Computed values

Q: What does N12 give for SrO (P63/mmc)?
A: The volume is 19.9 Å³ per atom.
In the lab, SrO (Fm-3m) shows a volume of 17.18 Å³/atom (diffraction).

Task: estimate the PET-OMAD-S (machine-learned potential) result for ZnS (P3m1) (-2.4% biaxial strain in the (11-20) plane).
Answer: volume 18.7 Å³ per atom
As measured, unstrained ZnS (8-layer polytype, P63mc) has a volume of 19.71 Å³/atom (diffraction).

Task: estimate the DFT-PBEsol result for CaF2 (Fm-3m) (+3% biaxial strain in the (110) plane).
Answer: calculated band gap 6.99 eV
When unstrained CaF2 (fluorite, Fm-3m) is measured, the band gap is 12.0 eV.

Task: estimate the hybrid DFT (HSE06) result for SrRhO6Cl (P312) (remark: doubtful: two programs disagree under PBEsol).
Answer: calculated band gap 3.39 eV

Q: What does DFT (r2SCAN) give for RbKCuAs (P21/m)?
A: The calculated band gap is 1.36 eV.

Task: estimate the DFT (r2SCAN) result for InGaAl4As4P2 (Cm).
Answer: mean distance from the As site to its 4 nearest neighbours 2.474 Å

Task: estimate the r2SCAN+D3(BJ) result for AgCN (R3m) (-0.5% biaxial strain in the (11-20) plane) (remark: doubtful: it relaxed to a cell whose proportions differ from the given one's by over 8%).
Answer: mean electron mass 0.57 electron masses

Q: What does PET-OMat-S (machine-learned potential) give for SrZn2Au2Al2 (R-3m)?
A: The energy of formation is -0.39 eV per atom.